monoclinic Ag-In compound Ag₇In₃ (C2/m, no. 12) by hybrid DFT (HSE06) (remark: doubtful) => electronic DOS in a window of about ±0.2 eV centered on the Fermi energy 0.231 states/eV per atom
Co2Pd5Ni5 (C2/m) by hybrid DFT (HSE06) => net magnetization 0.8 μB per atom
orthorhombic C₄H₆I₂N₂Zn (Cmcm, no. 63), at 1 GPa by r²SCAN+D3(BJ) => atomic volume 15 Å^3/atom; vs measured: C4H6I2N2Zn (Cmcm) at ambient pressure: volume = 17.37 Å³/atom (220 K, diffraction)
trigonal Hf₂Sn₂SSe₇ (P3m1, no. 156) by rev-vdW-DF2 => calculated lowest direct bandgap 0.848 eV
monoclinic AgVO₃ (silver vanadium oxide) (C2/m, no. 12), constrained to the AgTaO₃ lattice by DFT (r2SCAN) => ⟨d_NN⟩ 1.849 angstrom, mean distance d_avg of the 6 nearest atoms from the V site 2.057 angstrom
tetragonal Y-Zr-Ir compound Y₂ZrIr₃ (P4/mmm, no. 123) by DFT (r2SCAN) => electronic DOS in a window of about ±0.2 eV centered on the Fermi energy 0.441 states/eV per atom
tetragonal W-Ni-Al compound WNi₅Al₄ (P4/mmm, no. 123), biaxially strained by +3% in the (001) plane by DFT (r2SCAN) (remark: doubtful) => energy difference ΔE with respect to the unstrained lattice 14.18 meV/atom
CrCl6 (P-31m), on the lattice of MoCl6 by PBEsol+DMFT => maximum long-time d-shell magnetic moment in the paramagnetic phase 1.485 μ_B, maximum short-time (τ = 0) d-shell moment 2.418 μ_B, quasiparticle mass enhancement 1/Z 1.570
tetragonal PuNTe (P4/nmm, no. 129), biaxially strained by +1% in the (001) plane by PBEsol+SOC => electronic DOS in a window of about ±0.2 eV centered on the Fermi energy 1.725 states/eV per atom, maximum atom-resolved spin moment 3.468 μ_B, max. abs. orbital moment on a single atom 1.388 μ_B
pyrite-type ZnO₂, uniaxial strain ε = +1.5% along [111] by hybrid DFT (HSE06) => calculated lowest direct bandgap 4.548 eV, energy difference ΔE with respect to the unstrained lattice 1.237 meV/atom, σ (uniaxial, tension positive) 2.998 GPa
monoclinic Cd₂HfZrN₄ (cadmium hafnium zirconium nitride) (P2/m, no. 10), constrained to the Mg₂HfZrN₄ lattice by DFT (r2SCAN) (remark: doubtful) => electron effective mass m* 0.91 mₑ
tetragonal Li-Cd-Ta-Pd compound LiCd₃Ta₂Pd₁₈ (I4mm, no. 107) by SOGGA11 => electronic DOS in a window of about ±0.4 eV centered on the Fermi energy 0.740 states/eV per atom